DFT results

GeSb2Te4 [R3m] by rVV10 (remark: without LO-TO splitting) -> highest zone-center phonon 171 cm⁻¹; vs experimental value: GeSb2Te4 (alloy, R-3m): highest zone-centre phonon = 172.5 cm⁻¹ (film, Raman scattering at 633 nm)